Calculations on tetragonal MgRh₄Ge₆ in I-42m with HSE yield an average DOS within approximately ±0.4 eV of the Fermi level of 0.154 states/eV per atom.

Calculations on neutral V(Ca) in monoclinic Ba₂CaAg₂S₄ in C2/m (pure-element reservoirs, 36-atom supercell) with HSE (remark: doubtful: it includes the strain energy of another functional's geometry) yield a defect formation enthalpy ΔHf of 6.92 eV.

Calculations on a (110)-oriented surface of tetragonal Fe₂Co₂Ni in I4mm (thickness t = 3.5 Å) with PET-OMat-S (machine-learned potential) yield a surface energy σ of 2.43 J m⁻².

With r²SCAN+D3(BJ)-ATM, we obtain for Al(Ti) (6-fold site) in hexagonal Ti₃C₂Si in P6₃/mmc (1 in every 24 substituted) a substitutional energy of 2.95 eV.

Calculations on neutral Bᵢ in tetragonal LaCuPdSb₂ in P4/nmm (40 atoms per supercell) with HISS yield an average DOS within approximately ±0.4 eV of the Fermi level of 0.241 states/eV per atom.

Calculations on a (11-20)-oriented surface of trigonal RaCd₂P₂ in P-3m1 (thickness t = 4.4 Å) with HSE yield an electron affinity of 2.59 eV.

With r²SCAN, we obtain for the (101) surface of MoRh3Zn2 in P4/mmm (10.9 Å film) a surface energy σ of 2.23 J m⁻².

Calculations on a neutral Fe vacancy in Fe3Ge in Pm-3n (32-atom cell, Ge-rich) with SevenNet-l3i5 (machine-learned potential) yield a defect formation enthalpy ΔHf of 0.60 eV.

With HSE, we obtain for Cr(V) (next to 2 Ru and 6 V) in tetragonal V₈Ru in I4/mmm (1 in every 24 substituted) (remark: doubtful: the cells may differ in a second way, such as a distortion that only some of them made, so their differences needn't come from the stated change) an average DOS within approximately ±0.4 eV of the Fermi level of 0.826 states/eV per atom.

Calculations on tetragonal AcOBr in P4/nmm with MACE-MPA-0 (machine-learned potential) yield a mean atomic volume of 23.3 Å^3/atom. In the lab, it shows a volume of 22.62 Å³/atom (diffraction).

Calculations on hexagonal Mg₃Y₃Pd₂Au in P-62m with mBEEF yield a calculated Eg of 0.00 eV.

With r²SCAN, we obtain for a (001)-oriented film of CuBiO₃ (roughly 13 angstroms thick, using the ordered phase's crystallographic axes, outermost bismuth atoms replaced by phosphorus) a valence band maximum below the vacuum level of 6.90 eV.